compound & space group & method & result & expt. \\
\hline
CuFeInO4 & P21/m & r2SCAN+U & theoretical least direct gap 2.04 eV & - \\
Ge$_{3}$N$_{4}$ & I$\bar{4}$3d & r²SCAN & bulk modulus 206 GPa & Ge3N4 (Fd-3m): bulk modulus 295 GPa (powder, high-pressure equation of state) \\
Al$_{2}$CuMn$_{3}$Ge$_{2}$ & P$\bar{4}$m2 & r²SCAN & volume 13.7 Å³ per atom & - \\
Co$_{2}$Bi$_{2}$O$_{5}$ & Pba2 & r2SCAN+U+rVV10 & formation energy -1.23 eV per atom & - \\